How well do first-principles methods describe Tutton salt (NH4)2Fe(SO4)2·6H2O?

Curie-Weiss temperature: calculated: r2SCAN+U+rVV10 0.019 K | experiment: 2 K; -3 K (magnetic susceptibility)
Formation energy: calculated: r2SCAN+U+rVV10 -1.121 eV/atom | experiment: -3922 kJ/mol for Fe(NH4)2(SO4)2(H2O)6, or -1.042 eV/atom (formation enthalpy, monoclinic)
Volume: calculated: r2SCAN+U+rVV10 8.53 Å³/atom | experiment: 8.80 Å³/atom (diffraction); 9.03 Å³/atom (diffraction)
Density: calculated: r2SCAN+U+rVV10 1.96 g/cm³ | experiment: 1.864 g/cm³ (mohrite); 1.86 g/cm³ (monoclinic)